CdHgSe2 (P4/mmm) | MN12-L | density of states within about 0.2 eV of the Fermi energy: 0.306 states/eV per atom | average Fermi velocity: 5.768 10⁵ m/s
SnSiMn6Ge4 (P6/mmm) | PBEsol | enthalpy of formation: -0.14 eV atom⁻¹
Mn₄Co₂GaSi (P4̄m2, #115) | PBEsol (remark: doubtful) | total magnetic moment per atom: 0.63 μB per atom
InGa₂BSb₄ (P4̄m2, #115) | MS-PBEl (remark: doubtful: it includes the strain energy of another functional's geometry) | enthalpy of formation: 0.13 eV atom⁻¹
Ta₂Ir (I4/mmm, #139), under uniaxial strain of +2% in the [001] direction | MN12-L | density of states within about 0.2 eV of the Fermi energy: 0.894 states/eV per atom | average Fermi velocity: 4.073 10⁵ m/s
ordered GaTeCl₀.₅Br₀.₅ (P1, #1), Cm ordered phase | r2SCAN+D4 | theoretical electronic band gap: 1.45 eV
LiBr (P6₃mc, #186), pressure: 3 GPa | GLLB-SC | theoretical minimum vertical band gap: 8.665 eV [observed: LiBr (Fm-3m) at ambient pressure: band gap = 7.6 eV]
RbMg₄Sb₃ (P4/mmm, #123), under uniaxial strain of -0.5% in the [001] direction | HSE06 | a-axis lattice constant: 4.716 angstrom | length of lattice vector c: 11.26 angstrom | density: 3.634 g cm⁻³ | nearest-neighbor distance averaged over all atoms: 2.989 angstrom | smallest first-neighbour distance of antimony: 2.817 angstrom | maximum first-shell Sb–neighbour separation r_max: 2.980 angstrom
Pd₈HgGe₂ (C2/m, #12) | MACE-MPA-0 (machine-learned potential) | atomic volume: 16.0 Å3/atom
TiMoPt₄ (Pmmm, #47) | r2SCAN | atomic volume: 15.2 Å3/atom
AgAuZnSiS4 (I-4) | LDA | hole conductivity effective mass (directional harmonic mean): 0.886 m_0
ZrCoZn5 (P4/mmm) | r2SCAN | density of states within about 0.2 eV of the Fermi energy: 0.598 states/eV per atom
high-temperature V₃O₅ (C2/c, #15), pressure: 2.5 GPa | r2SCAN | maximum first-shell V–neighbour separation r_max: 2.128 angstrom | change in cell volume: -1.099 %
V₂CoIrSi₂ (P4̄m2, #115), under uniaxial strain of +2% in the [110] direction | HSE06 | mean strain normal to the load axis: -0.626 %
AlBN₂ (P3m1, #156), (0001) plane strained biaxially by +1.5% | PET-OMat-S (machine-learned potential) | atomic volume: 8.6 Å3/atom
MgCdZn4O6 (P3), +1.5% biaxial strain in the (0001) plane | HSE06 | theoretical minimum vertical band gap: 2.556 eV | E(ε) − E(0): 3.444 meV/atom | mean in-plane stress (negative in compression): 2.925 GPa
Pb4Sn3Se7 (R3m) | r2SCAN | density: 7.221 g cm⁻³ | nearest-neighbor distance averaged over all atoms: 3.039 angstrom | a-axis lattice constant: 4.320 angstrom | length of lattice vector c: 74.17 angstrom | average Se-site bond length (6 nearest neighbors): 3.056 angstrom
BiPb₂TaO₆ (I4/m, #87) | PBEsol | enthalpy of formation: -1.74 eV atom⁻¹
CsGeO6Cl (P312), +0.8% uniaxial strain along [11-20] | r2SCAN+D3(BJ) (remark: doubtful) | hole conductivity effective mass (directional harmonic mean): 5.630 m_0
2H-YCuO2 (P63/mmc), -1.2% biaxial strain in the (10-10) plane | HSE06 | theoretical electronic band gap: 3.89 eV [observed: unstrained YCuO2 (phase not stated): optical gap = 3.5 eV]
Mn₅NiCu₄ (P3m1, #156) | r2SCAN (remark: not the ground state) | total magnetic moment per atom: 1.98 μB per atom
cotunnite-type SnCl2 (Pnma), started as P21/c | vdW-DF-cx | enthalpy of formation: -1.44 eV atom⁻¹ [observed: formation enthalpy = -79.1 kcal/mol (298 K)]
AgAlS₂ (P3m1, #156), +4.5% shear, axes [11̄00] and [0001] | DD-RSH-CAM | theoretical minimum vertical band gap: 3.016 eV [observed: unstrained AgAlS2 (I-42d): band gap = 3.13 eV (single crystal, room-temperature gap)]
MoSn3Te8 (P3m1) | mTASK (remark: doubtful) | total magnetic moment per atom: 0.19 μB per atom